DFT results

Within r2SCAN meta-GGA, In2Ba3O6 in Pmc2_1, orthorhombic is found to have a volume of 17 Å³/atom. In the lab, In2Ba3O6 (I4/mmm) shows a volume of 17.29 Å³/atom (diffraction).

ScIn3S6 in Pm was studied in DD-r2SCANH with spin-orbit coupling, where its excess of the least direct gap over the band gap by DD-r2SCANH equals 0.04 eV.

Ruddlesden-Popper barium orthostannate was studied in r2SCAN meta-GGA, where its computed band gap equals 3.5 eV.

Within the study of doping limits (r2SCAN, against HSE06's band edges), Zn2GeO4 (zinc germanate) in P4_122, tetragonal is found to have a p-type doping limit above the valence-band top of 1.48 eV and a n-type doping limit below the conduction-band bottom of -0.26 eV.

The (10-1) surface of ScNb3O9 in P21/m was studied in r2SCAN meta-GGA, where its surface energy equals 0.5 J/m2.

Cd3BeSe4 in I-42m was studied in r2SCAN+rVV10, where its bulk modulus equals 60 GPa.

Within r2SCANh, CdZn15Ge16O48 in R3 is found to have a computed band gap of 4.2 eV.

Within HSE06 with spin-orbit coupling, Bi2MgCa2 in Cmc2_1, orthorhombic is found to have an excess of the least direct gap over the band gap by HSE06 with spin-orbit coupling of 0.32 eV and a narrowing of HSE06's band gap by spin-orbit coupling of 0.53 eV.

Within r2SCAN meta-GGA, AlCo3Fe2 in P-3m1, trigonal is found to have a bulk modulus of 207 GPa.

InZr36Ge17N18 in P-6m2, hexagonal was studied in r2SCAN meta-GGA, where its density equals 7.07 g/cm³, its energy above competing phases equals 141 meV/atom, its cohesive energy equals 6.26 eV/atom and its states at Fermi level equals 0.37 per eV per atom.

ordered Mn3Sn0.125Si0.875O4F2 in Cm, monoclinic (carriers: electrons) was studied in HSE06 hybrid DFT (remark: without spin-orbit coupling), where its electron mass in HSE06, in the lightest direction equals 0.59 mₑ, its electron mass in HSE06, in the heaviest direction equals 0.76 mₑ, its assured density-of-states mass of the electrons in HSE06 equals 0.47 mₑ, its complexity factor of the electrons in HSE06 equals 0.6, its assured complexity factor of the electrons in HSE06 equals 0.6 and its least vertical distance from the electrons' band to the next, near its edge, in HSE06 equals 1.15 eV.

AuInSe2 in I-42m (temperature: 300, doping: 20) was studied in a constant relaxation time in r2SCAN with spin-orbit coupling, where its Seebeck coefficient with 10²⁰ electrons per cm³ at 300 K from the bands alone equals -64 μV/K and its Seebeck coefficient with 10²⁰ holes per cm³ at 300 K from the bands alone equals 215 μV/K.